DFT results

NbAs (space group I41md), +1% biaxial strain in the (110) plane | r²SCAN | lattice parameter a: 3.467 Å | c lattice constant: 11.90 Å | density: 7.794 g/cm^3 | nearest-neighbor distance averaged over all atoms: 2.626 Å | smallest first-neighbour distance of arsenic: 2.626 Å | d_max from As to its first coordination shell: 2.657 Å [expt.: unstrained NbAs (I41md): a = 3.449, c = 11.665 Å; unstrained NbAs (tetragonal, I41md): density 7.93 g/cm³]
BaPdTe (space group Cmcm) | r²SCAN | lattice parameter a: 4.727 Å | b-axis length: 8.185 Å | c lattice constant: 9.127 Å | density: 6.986 g/cm^3 | nearest-neighbor distance averaged over all atoms: 3.004 Å | average distance between Te and its 3 nearest neighbours: 2.729 Å
SrCr2C2 (space group I4/mmm), under biaxial strain of -1% in the (001) plane | r²SCAN | lattice parameter a: 3.640 Å | c lattice constant: 10.86 Å | density: 4.979 g/cm^3 | nearest-neighbor distance averaged over all atoms: 2.236 Å | smallest first-neighbour distance of strontium: 3.197 Å | d_max from Sr to its first coordination shell: 3.640 Å
ordered CsK0.5Rb0.5AuP (space group Pm), at a pressure of 4 GPa | HSE06 | lattice parameter a: 6.141 Å | b-axis length: 6.054 Å | c lattice constant: 6.437 Å | density: 6.146 g/cm^3 | nearest-neighbor distance averaged over all atoms: 2.879 Å | smallest first-neighbour distance of phosphorus: 2.390 Å
Sn2PtS5Se (space group P3m1) | r²SCAN+rVV10 | lattice parameter a: 3.646 Å | c lattice constant: 17.22 Å | density: 5.626 g/cm^3 | nearest-neighbor distance averaged over all atoms: 2.527 Å
InAl2PAs2 (space group Imm2), at a pressure of 1 GPa | PBEsol | lattice parameter a: 4.046 Å | b-axis length: 12.08 Å | c lattice constant: 5.711 Å | density: 4.160 g/cm^3 | nearest-neighbor distance averaged over all atoms: 2.412 Å | smallest first-neighbour distance of indium: 2.529 Å
Li3AgGe2O6 (space group P2_1) | r²SCAN | lattice parameter a: 6.405 Å | b-axis length: 4.459 Å | c lattice constant: 9.999 Å | density: 4.303 g/cm^3 | nearest-neighbor distance averaged over all atoms: 1.851 Å | lattice parameter β (conventional cell): 90.86 °
Zr2Ni2Sn (space group Cmmm), -0.75% biaxial strain in the (010) plane | r²SCAN | lattice parameter a: 3.992 Å | b-axis length: 13.21 Å | c lattice constant: 3.296 Å | density: 8.000 g/cm^3 | nearest-neighbor distance averaged over all atoms: 2.573 Å | smallest first-neighbour distance of nickel: 2.450 Å
ordered InP0.4As0.6 (space group Cm), at a pressure of 6 GPa | HSE06 | lattice parameter a: 13.76 Å | b-axis length: 4.150 Å | c lattice constant: 10.16 Å | density: 5.667 g/cm^3 | nearest-neighbor distance averaged over all atoms: 2.516 Å | smallest first-neighbour distance of indium: 2.493 Å
Sr2Au2ZnSi5 (space group Amm2), uniaxial strain ∥ [100]: -0.5% | r²SCAN | lattice parameter a: 6.244 Å | b-axis length: 6.201 Å | c lattice constant: 10.17 Å | density: 6.538 g/cm^3 | nearest-neighbor distance averaged over all atoms: 2.676 Å | smallest first-neighbour distance of zinc: 2.587 Å
FePt2 (space group Immm) | r²SCAN | lattice parameter a: 2.749 Å | b-axis length: 3.699 Å | c lattice constant: 8.546 Å | density: 17.05 g/cm^3 | nearest-neighbor distance averaged over all atoms: 2.677 Å
ordered PbS0.25Te0.75 (space group C2/m), uniaxial strain ∥ [010]: +1.5% | r²SCAN | lattice parameter a: 14.88 Å | b-axis length: 4.590 Å | c lattice constant: 7.791 Å | density: 7.871 g/cm^3 | nearest-neighbor distance averaged over all atoms: 3.125 Å | smallest first-neighbour distance of lead: 3.041 Å
Bi2S2Te (space group C2/m) | r²SCAN+D3(BJ) | lattice parameter a: 7.198 Å | b-axis length: 4.156 Å | c lattice constant: 9.926 Å | density: 7.027 g/cm^3 | nearest-neighbor distance averaged over all atoms: 2.844 Å | lattice parameter β (conventional cell): 104.0 °
KIrS2 (space group R3m) | r²SCAN | lattice parameter a: 3.692 Å | c lattice constant: 20.50 Å | density: 6.081 g/cm^3 | nearest-neighbor distance averaged over all atoms: 2.580 Å
MgTe (space group P42/mnm) | PBEsol | lattice parameter a: 7.762 Å | c lattice constant: 4.630 Å | density: 3.617 g/cm^3 | nearest-neighbor distance averaged over all atoms: 2.773 Å | smallest first-neighbour distance of magnesium: 2.773 Å | d_max from Mg to its first coordination shell: 2.807 Å [expt.: MgTe (wurtzite, P63mc): density 3.85 g/cm³]
CaZr2Ir2 (space group I4/mmm), under biaxial strain of +3% in the (001) plane | r²SCAN | lattice parameter a: 4.645 Å | c lattice constant: 10.67 Å | density: 8.758 g/cm^3 | nearest-neighbor distance averaged over all atoms: 2.803 Å | smallest first-neighbour distance of calcium: 3.520 Å | d_max from Ca to its first coordination shell: 3.537 Å